Calculated properties

Q: What does r2SCAN meta-GGA give for Pb2Cr3As2O2 (space group I-4m2) (-1% biaxial strain in the (001) plane) (remark: doubtful: it relaxed to a cell whose proportions differ from the given one's by over 8%)?
A: The net spin moment is 0.37 μB/atom.

Task: estimate the r2SCAN meta-GGA result for SnCdAu2S4 (space group I-42m).
Answer: ΔHf -0.28 eV/atom

Q: What does DFT (PBEsol) give for CuSi (space group P6_3/mmc)?
A: The volume is 16.6 Å3/atom.

Q: What does OFR2 give for NbZr2CrN4 (space group I-4m2) (spins alternating (101) planes) (remark: doubtful: it includes the strain energy of another functional's geometry)?
A: The energy referenced to the state obtained from a ferromagnetic (FM) initial guess is 64.01 meV per Cr atom.

Task: estimate the MS2 result for LaGeNbO6 (space group P-31c).
Answer: calculated band-gap energy 3.50 eV

Q: What does r2SCAN meta-GGA give for CuFe2Si (space group Fm-3m) (remark: doubtful)?
A: The single-crystal elastic constant C11 is 53.05 GPa, the single-crystal elastic constant C12 is 207.2 GPa and the single-crystal elastic constant C44 is 21.52 GPa.

Q: What does MACE-MPA-0 (machine-learned potential) give for Zr3Ge4 (space group Cmcm)?
A: The volume is 18.8 Å3/atom.

Q: What does DFT (PBEsol) give for cubic calcium metasilicate perovskite (space group Pm-3m) (-2.25% biaxial strain in the (001) plane, other dimensions held)?
A: The CBM effective mass is 0.42 m_e.

Q: What does HSE06+D3(BJ) give for ordered Ta0.5Nb0.5Te2 (space group R3m)?
A: The volume is 23.9 Å3/atom.

Q: What does HSE06 hybrid DFT give for SnMgCs2Te4 (space group I-42m)?
A: The CBM effective mass is 0.51 m_e.

Q: What does DFT (PBEsol) give for Co6AlGa (space group P4/mmm) (+0.75% biaxial strain in the (110) plane)?
A: The lattice strain Δd/d0 of the (110) planes is -0.827 %.

Task: estimate the HSE06 hybrid DFT result for BiGd4SbO4 (space group P4/mmm).
Answer: net spin moment 2.80 μB/atom

Q: What does PBEsol+SOC give for MnLa2CaO6 (space group R-3)?
A: The net spin moment is 0.30 μB/atom.

Task: estimate the HSEsol result for Zn3CdSn2O6 (space group P4mm).
Answer: calculated band-gap energy 0.86 eV

Task: estimate the EAM (force field) result for Cu5W (space group P-62m).
Answer: volume 12.4 Å3/atom

Q: What does r2SCAN+rVV10 give for Ge2Sn2TeSSe2 (space group Cm) (at 1 GPa)?
A: The d_max from Sn to its first coordination shell is 3.180 angstrom and the ΔV/V is -3.951 %.

Task: estimate the optB88-vdW result for LiBrF6 (space group R-3m) (remark: doubtful).
Answer: CBM effective mass 2.58 m_e

Q: What does rev-vdW-DF2 give for Bi2Sr3Se6 (space group R-3m)?
A: The orientationally averaged effective hole mass (harmonic average) is 0.562 m_e.

Task: estimate the DFT (PBEsol) result for AlAg2Ni3 (space group C2/m).
Answer: volume 12.9 Å3/atom

Q: What does DFT-LDA give for V2CdS6 (space group C2/m) (remark: doubtful)?
A: The density of electronic states g(E) within roughly 0.2 eV on either side of the Fermi level is 0.452 states/eV per atom.

Q: What does r2SCAN meta-GGA give for Ga2BPAs2 (space group Imm2) (+1% biaxial strain in the (001) plane)?
A: The orientationally averaged effective hole mass (harmonic average) is 0.186 m_e, the E_strained − E_unstrained is 1.984 meV per atom and the direction-averaged in-plane stress σip (positive for tension) is 1.685 GPa.

Task: estimate the r2SCAN meta-GGA result for InZnAu6Sc8 (space group C2/m).
Answer: ⟨d⟩ from the Zn site to its 14 NNs 3.094 angstrom

Q: What does r2SCAN meta-GGA give for Ni9GeSb2 (space group P4/mmm)?
A: The volume is 12.1 Å3/atom.

As measured, SiP (Cmc21) has a band gap of 1.71 eV.
Task: estimate the r2SCAN+rVV10 result for orthorhombic silicon phosphide (space group Cmc2_1).
Answer: calculated band-gap energy 1.37 eV